formula  space group  case  method  remark  top zone-centre optical mode [cm-1]  lab value
InRhTe2  R-3m  -  MACE-MPA-0 (machine-learned potential)  without LO-TO splitting  199  -
Sn$_2$PbMgS$_3$Se  Pm, no. 6  -  PET-OMAD-S (machine-learned potential)  without LO-TO splitting  233  -
nickel disilicide (NiSi$_2$)  Fm$\bar{3}$m, no. 225  +3.6% biaxial strain in the (111) plane  GFN1-xTB (tight binding)  without LO-TO splitting  207  -
Cu$_2$BaAs$_2$  P4/nmm, no. 129  -  hybrid DFT (HSE06)  without LO-TO splitting  178  -
Y$_2$SiS  P4/mmm, no. 123  -  hybrid DFT (HSE06)  without LO-TO splitting  311  -
Ca3PI3  Pmm2  -  PET-MAD-S 1.6+D3(BJ) (machine-learned potential)  without LO-TO splitting  302  -
ordered TiRhAs$_{0.5}$P$_{0.5}$  P$\bar{4}$m2, no. 115  -  optB86b-vdW  without LO-TO splitting  320  -
orthorhombic NiLi$_2$O$_2$  -  -  DFT (r2SCAN)  without LO-TO splitting  635  -
black phosphorus  -  +4.5% shear strain between [100] and [001]  rVV10  without LO-TO splitting  456  unstrained P (orthorhombic A17 black phosphorus, Cmce): highest zone-centre phonon = 467 cm⁻¹ (Raman)
Ag$_5$Hf  P4/mmm, no. 123  -  DFT (r2SCAN)  without LO-TO splitting  163  -
tantalum nitride (TaN)  P$\bar{6}$2m, no. 189  +1.6% biaxial strain in the (0001) plane, other dimensions held  PET-OMat-S (machine-learned potential)  without LO-TO splitting  615  -
PbTl$_2$HgCl$_4$  C2/m, no. 12  -3% biaxial strain in the (100) plane  DFT (PBEsol)  without LO-TO splitting  205  -
AgInTe2  I-42d  -  DFT (PBEsol)  without LO-TO splitting  165  highest zone-centre phonon = 168 cm⁻¹ (far-infrared reflectivity)
InSe  C2/m  -1.5% biaxial strain in the (100) plane  rVV10  doubtful: it relaxed to a cell whose proportions differ from the given one's by over 8%; without LO-TO splitting  201  unstrained InSe (gamma (layered), R3m): highest zone-centre phonon = 227 cm⁻¹ (Raman)
zirconium disulfide (ZrS$_2$)  P6$_3$mc, no. 186  -3% biaxial strain in the (0001) plane  BEEF-vdW  without LO-TO splitting  358  unstrained ZrS2 (1T trigonal, P-3m1): highest zone-centre phonon = 334 cm⁻¹ (300 K, micro-Raman spectroscopy)
CdAg$_2$SiSe$_4$  I$\bar{4}$2m, no. 121  +1% uniaxial strain along [001]  SevenNet-l3i5+D3(BJ) (machine-learned potential)  without LO-TO splitting  410  -